Calculated properties

Q: What does PBE0 give for trirutile-type NiTa₂O₆ (on the r2SCAN+U structure)?
A: The theoretical lowest direct bandgap is 5.27 eV.

Q: What does PBE0 give for orthorhombic GeSe?
A: The total (electronic + ionic) dielectric constant is 18.

When Li2O (Fm-3m) is measured, the formation enthalpy is -142.4 kcal/mol (fluorite type, 298 K).
Task: estimate the r²SCAN+D4 result for antifluorite Li₂O.
Answer: formation energy -2.0 eV/atom

Measurements on CuInS2 (I-42d) find a band gap of 1.53 eV (chalcopyrite, 300 K).
Task: estimate the B3LYP result for chalcopyrite CuInS₂ (space group I4̄2d) (on the r2SCAN structure).
Answer: theoretical band gap 1.4 eV

Experiment gives ScIr (Pm-3m) a volume of 16.48 Å³/atom (diffraction).
Task: estimate the rev-vdW-DF2 result for B2 ScIr (space group Pm3̄m).
Answer: volume per atom 16 Å³ per atom

In the lab, TbPO4 (I41/amd) shows a volume of 12.18 Å³/atom (diffraction).
Q: What does RPBE give for tetragonal TbPO₄ (space group I4₁/amd)?
A: The volume per atom is 13 Å³ per atom.

Q: What does DFT-PBEsol give for tetragonal Hf₃Si₂ (space group P4/mbm)?
A: The volume per atom is 18 Å³ per atom.

When Cs2CrO4 (Pnma) is measured, a = 8.363, b = 6.226, c = 11.135 Å (diffraction, on the paper's own axes).
Task: estimate the RPBE result for orthorhombic Cs₂CrO₄ (space group Pnma).
Answer: lattice constant a 8.878 Å, unit-cell edge length b 6.632 Å and c 11.948 Å

Task: estimate the optB88-vdW result for tetragonal LaCoGe₃ (space group I4mm).
Answer: formation energy -0.6 eV/atom

Measurements on AgSbO3 (Fd-3m) find a = 10.32 Å (pyrochlore type, X-ray powder diffraction).
Task: estimate the DFT-PBE result for cubic AgSbO₃ (space group Fd3̄m).
Answer: lattice constant a 10.437 Å

Q: What does r²SCAN+D4 give for monoclinic CrF₂ (space group P2₁/c)?
A: The total magnetic moment per atom is 1.3 μ_B/atom.

Task: estimate the DFT (r2SCAN) result for trigonal Sr₅Nb₄O₁₅ (space group P3̄c1).
Answer: cohesion energy 6.44 eV/atom

Q: What does optB88-vdW give for Ca4GdO(BO3)3 (space group Cm)?
A: The formation energy is -3.3 eV/atom.

Task: estimate the vdW-DF3-opt2 result for L12 ScRh₃.
Answer: total magnetic moment per atom 0.0 μ_B/atom

Task: estimate the optB88-vdW result for perovskite KMgF₃ (space group Pm3̄m) (remark: the highest polar mode's).
Answer: ωTO(Γ) 465 cm^-1

In experiments on Li2Se (Fm-3m), a = 6.02 Å (anti-fluorite, 298 K).
Q: What does rVV10 give for antifluorite Li₂Se?
A: The lattice constant a is 6.016 Å.

In experiments on WSe2 (P63/mmc), the smallest direct gap is 1.78 eV (2H, single crystal, 117 K, A exciton series limit, n = 2 to 5, thickness above 200 nm, exciton absorption series).
Q: What does HSE06 with spin-orbit coupling give for 2H-WSe₂ (on the r2SCAN+rVV10 structure)?
A: The theoretical lowest direct bandgap is 1.68 eV.

Task: estimate the hybrid DFT (HSE06) result for orthorhombic CuGeO₃ (space group Pmma).
Answer: μ_spin(Cu) 0.76 μB

In the lab, CoCr2O4 (Fd-3m) shows a band gap of 2.5 eV (single crystal, 10 K, optical conductivity onset from reflectivity).
Q: What does HSE06+D3 give for cochromite (CoCr₂O₄) (remark: D3 may have made this false)?
A: The theoretical band gap is 3.9 eV.

When HfV2 (Fd-3m) is measured, the C44 is 17 GPa (Laves C15, 200 K).
Q: What does revPBE+D3 give for cubic Laves phase HfV₂?
A: The elastic stiffness coefficient c33 is 170 GPa, the elastic stiffness coefficient c44 is 5.9 GPa and the elastic stiffness coefficient c66 is 5.9 GPa.

Task: estimate the DFT-PBEsol result for orthorhombic WTe₂ (remark: the same as without the splitting, since it is a metal in PBEsol).
Answer: frequency of the highest optical mode at Γ with LO–TO splitting 237 cm^-1

In experiments on YCd4O(BO3)3 (Cm), the volume is 11.94 Å³/atom (293 K, diffraction).
Task: estimate the BLYP result for monoclinic YCd₄O(BO₃)₃ (space group Cm).
Answer: volume per atom 13 Å³ per atom

As measured, BaF2 (Fm-3m) has a static permittivity of 7.32 (292 K, 500 Hz to 100 GHz).
Q: What does r²SCAN0 give for cubic BaF₂?
A: The total (electronic + ionic) dielectric constant is 7.

In experiments on ZrC (Fm-3m), the shear modulus is 178 GPa (B1, 300 K), the Young's modulus is 407 GPa (cubic, 293 K, polycrystal average from single-crystal data), the Poisson's ratio is 0.2 (single crystal, 298 K), the C11 is 472 GPa (cubic, single crystal, 298 K) and the C12 is 99 GPa (rock salt, single crystal).
Q: What does optB86b-vdW give for rock-salt ZrC?
A: The isotropic modulus of rigidity is 167 GPa, the polycrystalline Young's modulus E is 404 GPa, the Poisson's ratio (polycrystalline average) is 0.207, the elastic stiffness coefficient c11 is 486 GPa, the elastic stiffness coefficient c12 is 102 GPa and the elastic stiffness coefficient c13 is 102 GPa.